First-principles data

We ran DFT-LDA on trigonal GaInPAs (P3m1) (+2.25% uniaxial strain parallel to [0001]) (remark: without LO-TO splitting) and found that its highest zone-center phonon is 334 cm⁻¹.
Measurements on Al0.5In0.5P (alloy, F-43m) find a smallest direct gap of 2.69 eV (film, 5 K). We ran PBEsol+D3(BJ) on CuPt-ordered InAlP2 (R3m) (-4.5% biaxial strain in the (0001) plane, other dimensions held) and found that its calculated band gap is 0.71 eV.
When AuCu3-type Sn3Y (-2.4% uniaxial strain parallel to [111]) is calculated with DFT-LDA, the mean Fermi velocity is 6.928 10⁵ m/s.
When orthorhombic Ag2AuCo (Pmm2) (FM state) is calculated with DFT-LDA, the density of states within about 0.4 eV of the Fermi level is 0.942 states/eV per atom, the spin polarisation near the Fermi level is -66.64 % and the largest spin moment on one atom is 1.674 μB.
We ran r2SCAN meta-GGA on a sheet of CrGeTe3 (-2.4% biaxial strain in its plane) and found that its electron affinity is 4.52 eV.
When orthorhombic VAgCaO4 (Cmcm) is calculated with r2SCAN meta-GGA, the largest spin moment on one atom is 0.000 μB.
We ran GGA-PBE on a nanosheet of InSe (uniaxially strained in-plane by +1.2%, normal to a shortest lattice vector) and found that its electron effective mass is 0.18 electron masses.
We ran GGA-PBEsol on tetragonal TaSbV2O10 (P4) and found that its electron effective mass is 1.19 electron masses.